Computed values

Task: estimate the r²SCAN result for MnAl2O4 (manganese aluminate) (Fd-3m) (keeping the MnV2O4 lattice).
Answer: highest spin moment of any atom 4.507 Bohr magnetons
Experimentally, unstrained MnAl2O4 (spinel, Fd-3m) has an ordered moment of 3.7 μB (for Mn, neutron diffraction).

Task: estimate the LDA result for alpha-titanium.
Answer: atomic volume 16 Å³ per atom
As measured, Ti (P63/mmc) has a volume of 17.66 Å³/atom (diffraction).

Q: What does PBE+D3(BJ) give for Ag2VF6 (P-3m1)?
A: The crystallographic density D_x is 3.674 g/cc, the ⟨d_NN⟩ is 1.946 Å, the length of lattice vector a is 6.515 Å, the unit-cell edge length c is 4.680 Å and the mean distance d_avg of the 3 nearest atoms from the Ag site is 2.229 Å.

Q: What does PBE give for ordered Cd0.5Mg0.5S (R3m)?
A: The softest optical mode frequency at q = 0 (negative if unstable) is 61.16 cm-1.

Q: What does MACE-MPA-0 (machine-learned potential) give for ScBi2AlO6 (R3)?
A: The atomic volume is 13 Å³ per atom.

Task: estimate the rSCAN result for Ga4TeSe2S (Cm) (biaxial ε_∥ = +2.4%, (001) plane).
Answer: calculated smallest direct gap 0.922 eV

Task: estimate the PBEsol result for MnPt (P4/mmm) (+1% biaxial strain in the (001) plane).
Answer: calculated band gap 0.0 eV
Experimentally, unstrained MnPt (P4/mmm) has a band gap of 0 eV (metallic, no gap).

Q: What does PBE+D3(BJ) give for Li4PCl (R-3m) (remark: doubtful)?
A: The ⟨ε_∞⟩ is 4.596 and the direction-averaged n(0) is 2.144.

Task: estimate the optB88-vdW result for HfSnS4 (P-3m1).
Answer: bulk modulus 39 GPa

Q: What does r²SCAN give for alpha-cesium lead bromide?
A: The calculated band gap is 2.2 eV.

Task: estimate the PBEsol result for Ag2CrO4 (silver chromate) (Cmcm).
Answer: ΔE_f -1.1 eV atom⁻¹
As measured, Ag2CrO4 (Pnma) has a formation enthalpy of -712.1 kJ/mol (298 K).

Task: estimate the LDA result for Hf2ZrTiSi4 (Pm).
Answer: density of electronic states g(E) within roughly 0.2 eV on either side of the Fermi level 0.278 states/eV per atom

Task: estimate the SCAN result for a two-dimensional structure of SnSiS2Se2 (+2.4% in-plane biaxial strain) (remark: doubtful).
Answer: ionization energy 6.2 eV

Q: What does HSE06 give for a sheet of Sb2S3 (+1% biaxial strain in its plane)?
A: The ionization energy is 6.6 eV.

Q: What does revPBE give for Ni2WSn (Fm-3m) (keeping the Ni2MnSn lattice)?
A: The density of electronic states g(E) within roughly 0.2 eV on either side of the Fermi level is 1.040 states/eV per atom, the average Fermi velocity is 2.911 10⁵ m/s and the highest spin moment of any atom is 0.000 Bohr magnetons.

Task: estimate the MACE-MPA-0 (machine-learned potential) result for MgCdZn4O6 (P3m1) (ε_[1-100] = +1.5%, uniaxial).
Answer: atomic volume 13 Å³ per atom

Q: What does PBE give for HfWSe5 (I4mm) (under 2 GPa)?
A: The volume change is -5.040 %.

Task: estimate the r²SCAN result for Al2InGa3N3As3 (P31m).
Answer: calculated band gap 0.0 eV

Task: estimate the PBE+U result for La4AgFeO8 (Cmmm).
Answer: atomic volume 15 Å³ per atom

Task: estimate the PBE result for Al2NP (P-4m2) (remark: without LO-TO splitting).
Answer: maximum zone-center phonon frequency (no LO-TO splitting) 510 cm-1

Q: What does PBEsol give for α-LiH2N (I-4) (-4.5% equibiaxial strain in (110), other strain components zero)?
A: The low-frequency dielectric constant is 6.

Task: estimate the MACE-MPA-0 (machine-learned potential) result for Pb2MgMoO6 (Fm-3m).
Answer: Debye characteristic temperature from elastic data 378.7 K

Task: estimate the PBEsol result for Ni7Ge2Si2 (P3m1) (at 6 GPa).
Answer: calculated band gap 0.0 eV

Task: estimate the LDA result for KLuS2 (R-3m) (at 0.5 GPa).
Answer: electron effective mass 0.46 mₑ

Q: What does PBEsol give for ordered Zr0.75Ti0.25O2 (I-42m) (biaxial ε_∥ = +1.5%, (001) plane) (remark: doubtful)?
A: The directionally averaged hole effective mass (harmonic mean) is 1.727 mₑ.

Task: estimate the rVV10 result for WMo3S2Se6 (P3m1).
Answer: ΔE_f -0.7 eV atom⁻¹

Q: What does GLLB-SC give for W2Mo2SeTe7 (P3m1)?
A: The calculated band gap is 0.8 eV.

Task: estimate the PBEsol result for PdNiSi2 (P21/m) (+0.75% biaxial strain in the (001) plane).
Answer: density of electronic states g(E) within roughly 0.2 eV on either side of the Fermi level 0.300 states/eV per atom, strain energy 1.083 meV/atom and mean biaxial stress (tension positive) 1.906 GPa

Task: estimate the PBE result for ordered TiSi0.875Ge0.125 (P2/m) (ε_[100] = +2.4%, uniaxial).
Answer: maximum first-shell Si–neighbour separation r_max 3.021 Å and average transverse strain -0.648 %

Task: estimate the PBEsol result for Cd6SeTe5 (P2/m).
Answer: atomic volume 26 Å³ per atom

Q: What does HSE06@PBE give for B2NP (Cmm2) (under 1.5 GPa)?
A: The calculated band gap is 0.8 eV.

Q: What does MACE-MPA-0 (machine-learned potential) give for KCa4AsO3 (P-6m2)?
A: The bulk modulus is 39 GPa.